Calculated properties

PW91 gives VWCN (space group R3m, no. 160) an atomic volume of 10.0 Å³/atom. Experimentally, BaZrO3 (Pm-3m) has a shear modulus of 103 GPa and a Young's modulus of 240.5 GPa (polycrystal, 96% dense, 298 K). PBEsol gives cubic BaZrO3 (space group Pm-3m) (started as Amm2) a Hill-averaged shear modulus G_H of 98.98 GPa, a Young's modulus (Voigt–Reuss–Hill average) of 246.9 GPa, a C11 of 322.6 GPa, a C12 of 83.19 GPa and a C44 of 87.15 GPa.